Calculated properties

formula  space group  system  experimental value  method  remark  result
monoclinic Rb₃BP₂  No. 15  -  -  HSEsol  -  formation energy -0.4 eV per atom
RbTbSe2  R-3m  -  -  HSE06 hybrid DFT  4f levels left out  computed least direct gap 3.47 eV
tetragonal Rh₄RbAs₄  No. 87  -  -  r2SCAN+rVV10  -  net magnetic moment 0.0 μB per atom
monoclinic Hg₃HF₃  No. 12  -  -  r2SCAN+D4  -  formation energy -1.2 eV per atom
cubic PbEuLi₂  No. 225  -  -  r2SCAN+rVV10  -  formation energy -0.5 eV per atom
K2NiF4-type VSr₂O₄  -  -  -  HSE06 hybrid DFT  -  formation energy -2.9 eV per atom
orthorhombic HoBaAgTe₃  No. 63  -  -  DFT (PBE)  4f moments left out  net magnetic moment 0.0 μB per atom
monoclinic PbCaNa₂O₄  No. 13  -  -  DFT (PBE)  -  net magnetic moment 0.0 μB per atom
orthorhombic Sn₃Pb₂NbCs₂  No. 63  -  -  PBEsol, quasi-harmonic to first order  -  mean linear thermal expansion at 300 K by PBEsol 21.5 10⁻⁶/K; mean Grüneisen parameter at 300 K by PBEsol 0.64
KMoO2  R-3m  -  -  r2SCAN+U  -  net magnetic moment 0.0 μB per atom
Li5TaO5  I-4  -  -  r2SCAN meta-GGA  -  volume 9 Å³ per atom
rhombohedral CoFe₃Sc₂  No. 166  transition: Curie  -  PBE linear response, Monte Carlo  -  Curie temperature by linear response 927 K
VInO₄-III  -  -  volume = 13.53 Å³/atom (diffraction)  r2SCAN+rVV10  -  volume 13 Å³ per atom
orthorhombic Au₂Na₂Ge  No. 43  -  -  r2SCAN meta-GGA  -  formation energy -0.3 eV per atom
tetragonal W₂Ca₂Si₂C  No. 139  -  -  r2SCAN meta-GGA  -  formation energy -0.3 eV per atom
orthorhombic SnRu₂Pa₂  No. 65  -  -  r2SCAN meta-GGA  -  net magnetic moment 0.0 μB per atom
hexagonal TlPt₂Y  No. 194  -  -  r2SCAN meta-GGA  -  volume 21 Å³ per atom
trigonal UNi₂O₆  No. 149  -  -  r2SCAN meta-GGA  -  computed band gap 0.1 eV
orthorhombic SnBrCl  No. 38  -  -  r2SCAN, harmonic  relaxed again to a c axis 6% longer than its try's  lowest optical phonon at Γ (negative if imaginary) by r2SCAN -31 cm⁻¹; highest phonon at Γ without the LO shift by r2SCAN 250 cm⁻¹; lowest phonon among the waves that double the cell (negative if imaginary) by r2SCAN -39 cm⁻¹; most imaginary phonon (negative, or 0 if there is none) by r2SCAN -39 cm⁻¹; top of the phonon spectrum by r2SCAN 282 cm⁻¹
orthorhombic Zr₂LaNaO₆  No. 44  -  -  r2SCAN meta-GGA  -  volume 14 Å³ per atom
rhombohedral LiCdO₃H₃  No. 161  -  -  r2SCAN+D4  -  volume 9 Å³ per atom
rhombohedral GaTaB₂O₆  No. 148  -  -  r2SCAN meta-GGA  -  formation energy -2.4 eV per atom
LaAg2  Imma  -  -  DFT (PBE)  -  volume 25 Å³ per atom
triclinic Co₃Sr₂O₈  No. 2  element: Li  -  the filling of voids (a learned potential's choice of filling)  -  Li atoms taken up per formula unit 1
FeCl3  R-3c  transition: Néel  -  r2SCAN+U fit to orders, mean field  -  mean-field Néel temperature by the fit to orders 485 K
monoclinic MnCrO₄H  No. 4  -  -  r2SCAN+U  -  density 4.86 g/cm³; energy above competing phases 30 meV/atom
tetragonal InZnFe₆H₂  No. 123  -  -  r2SCAN meta-GGA  -  formation energy 0.0 eV per atom
hexagonal ScCsO₂  No. 194  -  -  HSE06 hybrid DFT  -  net magnetic moment 0.0 μB per atom
cubic Ru₂ZrMg  No. 225  -  -  the learned potential PET-MAD, at its own relaxed structure and not DFT's  -  volume in a learned potential, at its own relaxed structure 16.08 Å³ per atom; formation energy in a learned potential, at its own relaxed structures -0.370 eV per atom; energy above rivals in a learned potential, at its own relaxed structures 77 meV per atom
monoclinic Fe₂SrO₄  No. 8  -  Fe2SrO4 (P21/c): volume = 14.32 Å³/atom (diffraction)  r2SCAN+U  -  volume 16 Å³ per atom
cubic In₃Zr  No. 221  -  -  r2SCAN meta-GGA  -  net magnetic moment 0.0 μB per atom
K2LiCrF6  P4/mmm  -  -  HSE06 hybrid DFT  -  computed band gap 5.1 eV